First-principles data

Formula & Symmetry & System & experimental value & Theory & Remark & Result \\
\hline
SrPtAl intermetallic & P4/nmm & (001) surface & - & r²SCAN+rVV10 & - & surface energy 0.46 J/m2 \\
calcium thorium silicide CaThSi$_2$ & Pmmn & - & - & r²SCAN+rVV10 & - & volume 23.7 Å³/atom \\
cesium palladium bromide Cs$_2$PdBr$_4$ & P4/mmm & - & - & DD-r²SCANH with spin-orbit coupling & - & excess of the least direct gap over the band gap by DD-r2SCANH 0.04 eV \\
CaAuGe & Pnma & - & - & r2SCAN & - & volume 21.0 Å³/atom \\
B-doped SiGe (5% Ge, [B] = 10^19.23 cm⁻³) grown at 700 °C & - & - & - & VASP (PBEsol) & an upper limit & log10 of the compensating charge per cm³ 12 \\
Zr2VAs2 & I4/mmm & - & - & r²SCAN+rVV10 & - & volume 17.9 Å³/atom \\
MgSeO3 & R-3 & - & MgSeO3 (amorphous): formation enthalpy = -892.22 kJ/mol (298 K) & HSE06+D3 & - & formation energy -1.70 eV/atom \\
Si: silicon with 1 B and 1 P added, and 4 Si removed, structure 9123a6 & - & - & - & r2SCAN & - & energy from the start -0.45 eV \\
Cu/Pd(100) grown at −2% strain, 450 K and 0.5 ML s⁻¹ & - & - & - & VASP (PBE) & - & terrace barrier 0.631 eV; log10 of the islands per cm² 12.27; seed left bare at 1 ML 0.698 %; atoms swapped into the seed 0.1 % \\
TaC on 1.8 nm HfO2 and 0.5 nm SiO2, oxygen plane with 3 C & - & - & - & our DFT code (PBE) & - & threshold voltage 0.327 V; log10 of the gate leakage -2.80 A/cm²; channel charge 6.78 10¹²/cm²; effective work function 4.52 eV; work of separation 8.48 J/m² \\
Li3YI6 & C2/m & Te on I's site & - & r²SCAN+rVV10, against HSE06's band edges & - & defect's donor level, below the conduction-band bottom 2.99 eV; defect's acceptor level, above the valence-band top 1.51 eV; defect's deepest level, from the nearer band edge 1.51 eV \\
tantalum silicide TaSi$_2$ & Cmcm & - & TaSi2 (P6422): volume = 14.47 Å³/atom (diffraction) & r2SCAN & - & volume 14.9 Å³/atom \\